Computed values

According to DFT (LDA), a neutral vacancy on the Ni sublattice (next to 6 Al and 2 Ti) in TiCoNi$_4$Al$_4$ (space group P1, triclinic) (supercell of 30 atoms) has a density of states within about 0.4 eV of the Fermi energy of 0.578 states/eV per atom.
According to DFT (LDA), Sn substituting for Ge (8-fold site) in Pd25Ge9 (space group P-3) (1 in 9) has a density of states within about 0.4 eV of the Fermi energy of 0.438 states/eV per atom.
At the r2SCAN+SOC level, Sn on the Al site in Ga$_3$AlPAs$_3$ (space group Pc, monoclinic) (site fraction 1/4) (remark: doubtful: it includes the strain energy of another functional's geometry) shows a substitutional energy of 1.42 eV.
According to DFT-HSE06, V$_6$CrOs$_4$Ru (space group Imm2, orthorhombic) has an atomic volume of 13.1 Å³/atom.
According to DFT-PBEsol, a (10$\bar{1}$0) slab of Ru$_2$Rh (space group P$\bar{3}$m1, trigonal) (9.3 Å thick film) has a density of states within about 0.2 eV of the Fermi energy of 1.423 states/eV per atom.
According to HSE12, Bi on the Se site (site 2 of 4) in a sheet of WMo$_2$Se$_4$Te$_2$ (site fraction 1/12) has a calculated largest spacing between adjacent energy levels near the Fermi level of 1.010 eV, a calculated highest occupied to lowest unoccupied eigenvalue gap of 0.936 eV, a total magnetic moment per cell of 1 μ_B and a largest local spin magnetic moment μ$_{spin}$ of 0.375 μ_B.
At the PBEsol+SOC level, the (001) surface of NpS (space group Fm-3m) (10.8 Å film) shows a vacuum work function of 2.89 eV.
At the r2SCAN+SOC level, Ta$_7$WC$_4$ (space group Pm, monoclinic) shows a density of states within about 0.4 eV of the Fermi energy of 0.289 states/eV per atom.
According to TASK, a (100) slab of YAgS$_2$ (space group C2/m, monoclinic) (13.0 Å thick film) has a CBM depth below vacuum of 1.72 eV.
According to DFT-HSE06, a (001) slab of LaPtGe$_2$ (space group Cmcm, orthorhombic) (6.6 Å thick film) has a density of states within about 0.2 eV of the Fermi energy of 0.589 states/eV per atom.
According to DFT-r2SCAN, Zn on the Al site in G-phase MnAl$_{12}$ (site fraction 1/24) has a unit-cell edge length a of 7.410 Å, a mean dopant-site bond length (CN = 11) of 2.756 Å and a relative variation of the volume per atom of -0.374 %.
At the HSE12s level, a (10$\bar{1}$0) slab of Y$_6$RuSb$_2$ (space group P$\bar{6}$2m, hexagonal) (7.0 Å thick film) shows a vacuum work function of 2.90 eV.
At the TASK level, Sn on the Al site in ScAl$_2$N$_3$ (space group I$\bar{4}$m2, tetragonal) (site fraction 1/10) (remark: doubtful: the moment doesn't fit the electron count, so bands are partly filled on this k-mesh) shows a calculated largest spacing between adjacent energy levels near the Fermi level of 3.219 eV and a calculated highest occupied to lowest unoccupied eigenvalue gap of 0.000 eV.
At the DFT-HSE06 level, Si on the O site (next to 2 Mo and 2 Ni) in Ni$_2$Mo$_3$O$_8$ (space group P6$_3$mc, hexagonal) (site fraction 1/16) (remark: doubtful) shows a calculated largest spacing between adjacent energy levels near the Fermi level of 1.606 eV, a calculated highest occupied to lowest unoccupied eigenvalue gap of 1.606 eV, a total magnetic moment per cell of 6 μ_B and a largest local spin magnetic moment μ$_{spin}$ of 1.749 μ_B. In the lab, undoped Ni2Mo3O8 (polar hexagonal A2Mo3O8 (kamiokite type), P63mc) shows a band gap of 1.7 eV (single crystal, optical transmittance).
According to v2-sregTM, a (110) slab of HfTe$_4$ (space group P4/mcc, tetragonal) (18.4 Å thick film) has a calculated energy gap of 0.00 eV.
According to DFT-r2SCAN, As on the Se site in MgSe (space group P4$_2$/mnm, tetragonal) (site fraction 1/16) has a total magnetic moment per cell of 1 μ_B and a largest local spin magnetic moment μ$_{spin}$ of 0.444 μ_B.